- CuAu-ordered In0.5Ga0.5P (P-4m2): GGA-PBEsol lattice thermal conductivity across the c axis at 300 K 58.63 W/(m K), lattice thermal conductivity along the c axis at 300 K 50.83 W/(m K)
- gallium telluride Ga2Te5 (I4/m): r²SCAN (remark: doubtful: two programs disagree under PBEsol) lattice thermal conductivity across the c axis at 300 K 2.170 W/(m K)
- ordered Hg0.25Cd0.75Te (I-42m): GGA-PBEsol (remark: doubtful) lattice thermal conductivity across the c axis at 300 K 2.096 W/(m K)
- magnesium cadmium mercury telluride Mg2Cd3HgTe6 (P3m1): r²SCAN (remark: doubtful) lattice thermal conductivity across the c axis at 300 K 2.699 W/(m K)
- scandium silver indium oxide ScAg2InO4 (P-3m1): GGA-PBEsol (remark: doubtful) lattice thermal conductivity across the c axis at 300 K 14.06 W/(m K)
- GaBN2 (P-4m2): GGA-PBEsol lattice thermal conductivity across the c axis at 300 K 95.19 W/(m K), mean lattice thermal conductivity at 300 K with a single isotope of each element 98.76 W/(m K)
- hexagonal CdSe: r²SCAN (remark: doubtful) lattice thermal conductivity across the c axis at 300 K 8.018 W/(m K) [measured: thermal conductivity 6.2 W/(m K) (hexagonal, point group 6mm, single crystal, in the basal plane, 293 K)]
- 8H-ZnS (P63mc), at 12 GPa: GGA-PBEsol (remark: doubtful) lattice thermal conductivity across the c axis at 300 K 21.31 W/(m K) [measured: ZnS (wurtzite, P63mc) at ambient pressure: thermal conductivity 27 W/(m K) (in the basal plane)]
- Cd5MgSe3Te3 (P3m1): r²SCAN (remark: doubtful) lattice thermal conductivity across the c axis at 300 K 4.263 W/(m K)
- α-GeTe, ε_biax = -2.4% in the (10-10) plane: GGA-PBEsol (remark: doubtful: a label or description may not fit the structure that was computed) lattice thermal conductivity across the c axis at 300 K 4.477 W/(m K), lattice thermal conductivity along the c axis at 300 K 5.222 W/(m K) [measured: unstrained GeTe (R3m): thermal conductivity 1.75 W/(m K) (polycrystal, 295 K, less the electrons' part, laser flash), thermal conductivity 2.04 W/(m K) (lattice part)]
- scandium aluminum nitride Sc2AlN3 (P-3m1), ε_biax = +2.4% in the (0001) plane: r²SCAN (remark: doubtful: two programs disagree under PBEsol) lattice thermal conductivity across the c axis at 300 K 11.75 W/(m K)
- mercury gallium tin arsenide HgGa2SnAs4 (I-42m): r²SCAN (remark: doubtful) lattice thermal conductivity across the c axis at 300 K 5.446 W/(m K)